DFT results

crystal; symmetry; system; method; remark; result; measured
rock-salt scandium monosulphide; No. 225; +3.6% uniaxial strain along [110]; HSE06; -; "density of states within about 0.2 eV of the Fermi level 0.409 states/eV per atom; mean Fermi velocity 9.008 10⁵ m/s; energy relative to the unstrained cell 7.817 meV/atom; uniaxial stress, positive in tension 3.845 GPa"; -
MgGaTlSe2Te2; No. 5; +1.5% shear strain between [001] and [010]; HSE06; -; calculated band gap 1.26 eV; -
AuPS2; Cm; +1.6% uniaxial strain along [001]; DD-RSH-CAM+SOC; -; calculated band gap 0.93 eV; -
Ge2SiC; No. 115; +0.75% uniaxial strain along [110]; r2SCAN; -; "lattice constant a 3.580 Å; lattice constant c 5.138 Å; density 4.675 g/cm³; mean distance to the nearest neighbour 2.152 Å; shortest distance from C to its first shell of neighbours 2.095 Å; longest distance from C to its first shell of neighbours 2.095 Å"; -
HfRuCoGa; F-43m; -; PET-OMat-S (machine-learned potential); -; energy of formation -0.54 eV per atom; -
barium metaniobate; No. 12; -2.4% uniaxial strain along [001], other dimensions held; HISS+SOC; -; calculated band gap 5.79 eV; unstrained BaNb2O6 (C2221): band gap = 3.84 eV (powder, diffuse reflectance)
PbSnS2; No. 186; on the lattice of CdSnS2; rVV10; -; calculated band gap 0.00 eV; unstrained PbSnS2 (Pnma): optical gap = 1.05 eV
SnPt2Se6; No. 164; +0.5% biaxial strain in the (0001) plane; OFR2; -; density of states within about 0.2 eV of the Fermi level 0.110 states/eV per atom; -
Ba2HfZrO6; Fm-3m; -2% biaxial strain in the (001) plane; HSE06; -; volume 14.1 Å³ per atom; -
HfNbTi2N4; No. 139; -; PBEsol; -; "elastic constant C33 668.1 GPa; elastic constant C44 131.7 GPa; Poisson's ratio (Hill average) 0.254; longitudinal speed of sound in a polycrystal 7.908 km/s; transverse speed of sound in a polycrystal 4.543 km/s; elastic Debye temperature 692.5 K"; -
Ni2PdSi2; P4/mbm; -; SevenNet-0 (machine-learned potential); without LO-TO splitting; top optical phonon 351 cm⁻¹; -
KCuCl2; I-42d; -; PBEsol; -; "elastic constant C13 17.99 GPa; elastic constant C33 20.85 GPa; elastic constant C44 9.51 GPa; Poisson's ratio (Hill average) 0.347; longitudinal speed of sound in a polycrystal 3.398 km/s; transverse speed of sound in a polycrystal 1.645 km/s"; -
HfNbC2; No. 166; +3% biaxial strain in the (11-20) plane, other dimensions held; HSEsol; -; mean Fermi velocity 7.094 10⁵ m/s; -
Ti3Zn2In; No. 65; -; PBEsol; -; "transverse speed of sound in a polycrystal 2.730 km/s; elastic Debye temperature 360.6 K"; -
pyrochlore Lu2V2O7; -; +1.2% uniaxial strain along [110]; r²SCAN+D3(BJ); -; "density of states within about 0.4 eV of the Fermi level 0.217 states/eV per atom; spin polarisation near the Fermi level 99.97 %; largest spin moment on one atom 0.886 μB; energy relative to the unstrained cell 1.164 meV/atom; uniaxial stress, positive in tension 2.814 GPa"; unstrained Lu2V2O7 (Fd-3m): ordered moment = 0.95 μB (powder, for V, 5 K, SQUID saturation moment per V)
Mg4Pt3AuGa2; No. 5; +3% biaxial strain in the (001) plane, other dimensions held; HSE06; -; calculated band gap 0.00 eV; -
CaRh2ZnSi; No. 107; at 5 GPa; PET-MAD-S 1.6 (machine-learned potential); -; volume 16.5 Å³ per atom; -
Cd2Pb2SSe2Te; No. 38; -; HSE12s; -; calculated smallest direct gap 1.602 eV; -
TaVTi4Ga2; I4/mmm; -1% biaxial strain in the (001) plane; v2-sregTM; -; calculated band gap 0.00 eV; -
CdMg2STe2; No. 21; -; r2SCAN; -; "lattice constant a 4.437 Å; lattice constant b 7.207 Å; lattice constant c 10.15 Å; density 4.585 g/cm³; mean distance to the nearest neighbour 2.698 Å"; -
Li2SrS2; No. 164; -; DD-r²SCANH; -; calculated smallest direct gap 5.726 eV; -
Ir2Ag5; No. 12; -; HSEsol+SOC; -; calculated band gap 0.00 eV; -
CaCuO2; No. 123; +3% biaxial strain in the (100) plane, other dimensions held; PET-OMAD-S (machine-learned potential); -; "energy relative to the unstrained cell 16.45 meV/atom; mean in-plane stress, positive in tension 7.095 GPa"; -
Ta2SiP; No. 99; -; HSE12s; -; "density of states within about 0.2 eV of the Fermi level 0.395 states/eV per atom; mean Fermi velocity 5.497 10⁵ m/s"; -
RaS2; C2/c; -0.8% biaxial strain in the (001) plane; r2SCAN; without LO-TO splitting; top optical phonon 474 cm⁻¹; -
Hf2Si2SeS; P4mm; -; PET-OMAD-S (machine-learned potential); -; volume 16.9 Å³ per atom; -
blue gold (AuIn2); -; +0.8% uniaxial strain along [111]; MS1; -; volume 23.2 Å³ per atom; unstrained AuIn2 (Fm-3m): volume = 22.91 Å³/atom (diffraction)
Be4SO3; No. 38; -; PBEsol; -; "longitudinal speed of sound in a polycrystal 9.861 km/s; transverse speed of sound in a polycrystal 5.574 km/s; elastic Debye temperature 892.9 K"; -
CuAuAl2O4; No. 187; 1 + 1 superlattice; PET-OMat-S (machine-learned potential); -; "mean lattice thermal conductivity at 300 K 25.89 W/(m K); lattice thermal conductivity across the c axis at 300 K 30.75 W/(m K); lattice thermal conductivity along the c axis at 300 K 16.16 W/(m K); mean lattice thermal conductivity at 300 K with a single isotope of each element 25.98 W/(m K)"; -
W2RhCo; No. 139; -; HSE06; -; lowest optical phonon at the zone centre (negative if imaginary) 149.5 cm⁻¹; -
In3WTe2; No. 139; -; HSE06; -; calculated band gap 0.00 eV; -
Sc2HfAlN; No. 123; -; r2SCAN; -; "density of states within about 0.2 eV of the Fermi level 0.489 states/eV per atom; Drude plasma energy (mean over directions) 4.008 eV; Drude plasma energy (in the basal plane) 3.935 eV; Drude plasma energy (along c) 4.149 eV; resistivity times mean free path, ρλ (mean over directions) 14.23 10⁻¹⁶ Ω m²; resistivity times mean free path, ρλ (in the basal plane) 14.67 10⁻¹⁶ Ω m²"; -